Computed values

* rock-salt hafnium carbide (Fm-3m, no. 225), neutral Hf self-interstitial, 32-atom cell: r²SCAN electronic DOS in a window of about ±0.4 eV centered on the Fermi energy 0.203 states/eV per atom
* ordered Sc$_{0.5}$Ga$_{0.5}$N (R-3m, no. 166), Ge-for-Ga substitution, 1 in 7: MACE-MPA-0 (machine-learned potential) substitutional energy 1.52 eV
* lead metasilicate (PbSiO$_3$) (Pm-3m, no. 221): HSE06@PBE computed largest eigenvalue gap in the neighborhood of the Fermi level 2.769 eV, computed occupied-unoccupied gap 2.769 eV
* rutile GeO2 (P42/mnm), Sb substituting for Ge, 1 in 8: r²SCAN+rVV10 (remark: doubtful: it includes the strain energy of another functional's geometry) substitutional energy 2.67 eV
* niobium nitride (NbN) (I4$_1$md, no. 109), Ge-for-N substitution, 25% Ge: LDA c 10.77 Å, mean distance between the dopant and its 6 nearest neighbours 2.419 Å, relative change in volume per atom 15.93 %
* B11 ZrAg (P4/nmm): optB86b-vdW electronic DOS in a window of about ±0.4 eV centered on the Fermi energy 0.567 states/eV per atom
* CoIr$_2$(001) (C2/c, no. 15), 10.8 Å film: PBEsol surface energy γ 2.55 J/m^2
* rock-salt TiN (Fm-3m), (110) surface, 13.5 Å film: PBE electronic DOS in a window of about ±0.2 eV centered on the Fermi energy 0.441 states/eV per atom
* Ni$_8$Ag$_2$Cu$_2$SnSb$_3$ (I4/mmm, no. 139): PBEsol calculated density 9.939 g/cm^3, mean nearest-neighbour (NN) spacing 2.561 Å, a-axis length 6.001 Å, c 12.03 Å, mean Sn–neighbor distance (8 nearest neighbors) 2.593 Å, mean Sb–neighbor distance (8 nearest neighbors) 2.604 Å
* ordered Mo$_{0.5}$W$_{0.5}$MnCo$_2$P$_2$ (Pm, no. 6): PBE electronic DOS in a window of about ±0.4 eV centered on the Fermi energy 0.748 states/eV per atom, spin polarization ratio near the Fermi energy 3.33 %, maximum spin magnetic moment on a single atom 2.733 μB
* half-Heusler zirconium nickel tin: PBEsol a-axis length 6.070 Å [lab value: a = 6.113 Å (high-resolution synchrotron powder diffraction)]
* Li$_2$BaSi (Pmmn, no. 59): PBE electronic DOS in a window of about ±0.2 eV centered on the Fermi energy 0.118 states/eV per atom
* wurtzite zinc telluride(10-10) (P6$_3$mc, no. 186), 11.3 Å film: RPBE+D3 (remark: doubtful: it includes the strain energy of another functional's geometry) surface energy γ 0.32 J/m^2 [lab value: ZnTe (F-43m): surface energy = 0.56 J/m² ((110) face, fracture energy, fracture experiments)]
* SbOBr3 (C2/m), neutral Br vacancy (site 2 of 3), 30-atom cell: r²SCAN+D3(BJ)-ATM electronic DOS in a window of about ±0.4 eV centered on the Fermi energy 0.262 states/eV per atom
* zinc-blende mercury sulfide(110), 8.3 Å film: PBEsol surface energy γ 0.22 J/m^2
* Al5GaSe6, sheet: r²SCAN E$_f$ -0.81 eV per atom
* bcc tungsten(111), 3.6 Å film: PBEsol vacuum work function 4.32 eV [lab value: work function = 4.4 eV (single crystal, (111) face, clean surface)]
* nickel (Ni) (Fm-3m, no. 225), (111) surface, 12.2 Å film: RPBE vacuum work function 4.89 eV [lab value: work function = 5.35 eV (fcc, single crystal, (111) face, photoemission)]
* cristobalite-like germanium diselenide (I-42d, no. 122): r²SCAN+D3(BJ) (remark: doubtful: it includes the strain energy of another functional's geometry) E$_f$ -0.30 eV per atom [lab value: GeSe2 (phase not stated): formation enthalpy = -90 kJ/mol (298 K)]
* LaH2F (P6/mmm), neutral La vacancy, 32-atom cell: PBEsol (remark: doubtful: the moment doesn't fit the electron count, so bands are partly filled on this k-mesh) cell spin magnetic moment 0.601 μB, maximum spin magnetic moment on a single atom 0.043 μB
* Na$_5$LiF$_6$ (P-3m1, no. 164), neutral Na-site vacancy (site 3 of 3), 36-atom cell: PBE computed largest eigenvalue gap in the neighborhood of the Fermi level 6.269 eV, computed occupied-unoccupied gap 0.000 eV
* hcp palladium(0001) (P6$_3$/mmc, no. 194), 6.8 Å film: LDA vacuum work function 5.78 eV [lab value: Pd (Fm-3m): work function = 5.12 eV (given as chemical potential of solid metal)]
* ordered Cd$_{0.6}$Hg$_{0.4}$S$_{0.8}$Se$_{0.2}$ (Cm, no. 8), neutral Cu at an interstitial site, 30-atom cell: PBE largest atomic shift in the host crystal 1.112 Å
* Hf$_2$ZrSe$_6$ (C2/m, no. 12), two-dimensional structure, 2 layers: LDA EA 5.41 eV
* SnGeSb$_2$Te$_5$ (Cm, no. 8): PBEsol minimum interatomic distance 2.828 Å
* CsCl-type ruthenium monosilicide(110), 6.2 Å film: PW91 (remark: doubtful: it includes the strain energy of another functional's geometry) surface energy γ 1.71 J/m^2
* ordered NiGe$_{0.5}$Si$_{0.5}$(010) (Pmc2$_1$, no. 26), 5.6 Å film: PBEsol surface energy γ 2.21 J/m^2
* AgAl(11-20) (R-3m, no. 166), 4.4 Å film: PBE surface energy γ 0.96 J/m^2
* FeCoNi(100) (Imm2, no. 44), 4.8 Å film: LDA surface energy γ 3.01 J/m^2
* AuCu$_3$Sn$_4$ (P-3m1, no. 164): MACE-MPA-0 (machine-learned potential) cell volume per atom 20.5 Å3/atom
* wurtzite boron phosphide(10-10), 5.5 Å film: LDA E$_{vac}$ − E$_{VBM}$ 5.66 eV
* RhPb$_2$(101) (I4/mcm, no. 140), 4.5 Å film: PBE electronic DOS in a window of about ±0.2 eV centered on the Fermi energy 0.838 states/eV per atom